DFT results

## Nb3CuAu2Zn6 (#65), [010] axis strained uniaxially by -2.4%
r2SCAN results
lattice parameter along the a axis: 4.059 Å
lattice parameter b: 11.77 Å
c-axis lattice parameter: 7.648 Å
density: 10.26 g/cm3
mean NN distance: 2.674 Å
minimum distance from Cu to its nearest neighbors: 2.642 Å

## CaMg3O2S2 (#5)
DSH results
calculated energy band gap: 4.60 eV

## InB3As4 (#115)
PET-MAD-S 1.6 (machine-learned potential) results
remark: without LO-TO splitting
highest optical phonon frequency at Γ: 673 cm^-1

## BNbO4 (#216)
LDA results
⟨ε∞⟩: 2.864
long-wavelength index of refraction (isotropic average): 1.692
birefringence Δn (ne − no): 0.000

## Cu3Ni (#194), at the lattice parameters of Cu3Al
HISS+SOC results
calculated energy band gap: 0.00 eV
observed: unstrained Cu0.75Ni0.25 (alloy, Fm-3m): band gap = 0 eV (metallic, no gap)

## Na2InScS4 (#164)
PBEsol results
lowest ω_opt(Γ) (< 0 if imaginary): 41.02 cm^-1
⟨ε∞⟩: 6.116
long-wavelength index of refraction (isotropic average): 2.473
birefringence Δn (ne − no): -0.391

## Lu2InSn3O6 (#12)
PBEsol results
ΔHf: -2.06 eV atom⁻¹

## delafossite AgAlO2 (#166), shear strain of +4.5% between the [0001] and [11-20] directions
r2SCANh results
calculated energy band gap: 2.62 eV
observed: unstrained AgAlO2 (3-layer polytype, R-3m): band gap = 3.2 eV (powder, diffuse reflectance)